1. orthorhombic GeS (space group Pnma), sheet, 2 layers: vdW-DF-cx calculated minimum direct energy gap 1.465 eV; vs observed: bulk GeS (Pnma): smallest direct gap 1.6 eV (single crystal, room-temperature absorption)
2. cubic ZrN (001) surface, 13.7 Å thick: GGA-PBE density of states within about 0.2 eV of the Fermi energy 0.295 states/eV per atom
3. HfOs (space group R3̄m), with +2% equibiaxial strain applied parallel to (111): GGA-PBE a-axis length 4.695 angstrom, c-axis lattice parameter 5.550 angstrom
4. KHg₂ (110) surface (space group Imma), 9.0 Å thick: revPBE (remark: doubtful) density of states within about 0.2 eV of the Fermi energy 0.333 states/eV per atom
5. AlN (110) surface (space group F4̄3m), 12.4 Å thick: GGA-PBE surface energy 2.22 J/m2
6. K₂PdC₂ (space group P3̄m1), neutral H interstitial defect (Hᵢ), cell size N_atoms = 30: GGA-PBEsol total magnetic moment per cell 0.999 Bohr magnetons, largest local spin magnetic moment μ_spin 0.358 Bohr magnetons
7. β-Si₃N₄, neutral vacant N site (Va_N) (site 1 of 2), cell size N_atoms = 42: PBEsol+D3(BJ) calculated widest band gap in the vicinity of the Fermi level 2.289 eV, calculated E_gap (HOMO-LUMO) 0.000 eV; vs observed: undoped Si3N4 (amorphous): band gap 5.0 eV (stoichiometric)
8. HfWO₄ (space group Pc): GGA-PBE average nearest-neighbor distance around W (CN = 7) 2.096 angstrom
9. Hf₂Ti₂NbN₅ (space group Imm2): r2SCAN+rVV10 density of states within about 0.4 eV of the Fermi energy 0.419 states/eV per atom
10. Ga₂Al₂GeO₈ (space group C2/m), neutral vacant O site (Va_O) (next to 2 Al and 1 Ge), cell size N_atoms = 26: r2SCAN+D3(BJ)-ATM calculated widest band gap in the vicinity of the Fermi level 2.321 eV, calculated E_gap (HOMO-LUMO) 2.321 eV
11. zinc-blende SnC (space group F-43m), (110) surface, 8.9 Å film, hydrogen-capped: GGA-PBEsol VBM depth below vacuum 4.50 eV
12. SrCaTi₂O₆ (space group I4̄2m): MACE-MPA-0+D3(BJ) (machine-learned potential) volume per atom 11.6 Å3/atom
13. NbWS₂Se₂ (space group P3m1), Fe at the Nb position (Fe_Nb), site fraction 1/4: LDA (remark: doubtful) density of states within about 0.4 eV of the Fermi energy 0.164 states/eV per atom
14. YSc₂In₂N₅ (space group R3̄m), neutral vacant Sc site (Va_Sc), pure-element reservoirs, 30-atom supercell: PET-OMat-S+D3(BJ) (machine-learned potential) formation energy E_f 9.29 eV
15. rocksalt LiCl (001) surface (space group Fm3̄m), 15.4 Å thick: GGA-PBEsol (remark: doubtful) mean NN distance 2.505 angstrom, z_max − z_min of the slab's atomic positions 12.84 angstrom, shortest nearest-neighbor distance 2.439 angstrom
16. BaSr (010) surface (space group Cmmm), 10.1 Å thick: GGA-PBEsol vacuum work function 2.58 eV
17. In₃As₂Sb (space group P3m1), Ge at the Sb position (Ge_Sb), site fraction 1/4: GGA-PBEsol ΔE_sub 0.52 eV
18. LuPd3 (space group Pm-3m), (111) surface, 6.9 Å film: GGA-PBEsol calculated band gap 0.00 eV; vs observed: bulk LuPd3 (Pm-3m): band gap 0 eV (a metal, no gap)
19. Bi2Te3-type In₂Te₃, 2D sheet, 3 monolayers: PBE+D3(BJ) cleavage energy 0.54 J/m2
20. Hf₂ZrSe₃S₂Te, 2D sheet: GGA-PBE electron affinity 4.99 eV
21. fluorite-type PtSn₂ (space group Fm3̄m), Bi at the Sn position (Bi_Sn), site fraction 1/16: GGA-PBEsol a-axis length 6.482 angstrom, ⟨d⟩ from the doped site to its 4 NNs 2.888 angstrom, atomic volume change ΔΩ/Ω_0 1.157 %
22. SnGe2O6 (space group C2/c), Bi substituting for Sn, 1 in 4: AM05 calculated widest band gap in the vicinity of the Fermi level 1.880 eV, calculated E_gap (HOMO-LUMO) 0.000 eV
23. Sn₃Pb₅S₂Se₂Te₄ (space group P1): MACE-MPA-0 (machine-learned potential) arithmetic mean of the Voigt and Reuss shear moduli 15.21 GPa, modulus of elasticity (Hill average) 39.33 GPa, highest Γ-point phonon frequency of the simulation cell 167.2 cm^-1, ΔE_mix vs. C2/m Pb₄SSeTe₂ and C2/m Sn₄SSeTe₂ 2.682 meV per atom, Poisson's ratio (Voigt–Reuss–Hill average) 0.293, polycrystalline longitudinal sound velocity 2.721 km s⁻¹
24. HfZrN₂ (space group P4/mmm): MACE-MPA-0 (machine-learned potential) c44 99.59 GPa, Poisson's ratio (Voigt–Reuss–Hill average) 0.298, polycrystalline longitudinal sound velocity 6.463 km s⁻¹, speed of sound (shear waves, polycrystal) 3.466 km s⁻¹, elastic Debye temperature θ_D 504.2 K
25. Sn₃S₂Se₄ (space group C2/m), 2D sheet, 1-layer-thick film: r²SCAN calculated minimum direct energy gap 1.243 eV
26. yuanjiangite (AuSn), Al at the Sn position (Al_Sn), Al doping level: 6.25%: GGA-PBEsol a-axis length 4.307 angstrom, c-axis lattice parameter 5.527 angstrom, ⟨d⟩ from the doped site to its 6 NNs 2.700 angstrom, atomic volume change ΔΩ/Ω_0 -1.539 %
27. Li₂ZnGe (110) surface (space group F4̄3m), 6.5 Å thick: MACE-MPA-0 (machine-learned potential) surface energy 0.67 J/m2
28. BAlPSb (space group Pmm2): GGA-PBE (remark: doubtful) density of states within about 0.4 eV of the Fermi energy 0.269 states/eV per atom
29. orthorhombic PtSi (001) surface (space group Pnma), 14.9 Å thick: WC density of states within about 0.2 eV of the Fermi energy 0.362 states/eV per atom
30. FeB-type HfSi (001) surface, 10.5 Å thick: GGA-PBE surface energy 2.31 J/m2
31. In₅PAs₄ (space group R3m): PET-OMat-S (machine-learned potential) formation energy -0.23 eV per atom
32. Hf2Ti3CN4 (space group R-3m): MACE-MPA-0 (machine-learned potential) c44 178.3 GPa, Poisson's ratio (Voigt–Reuss–Hill average) 0.244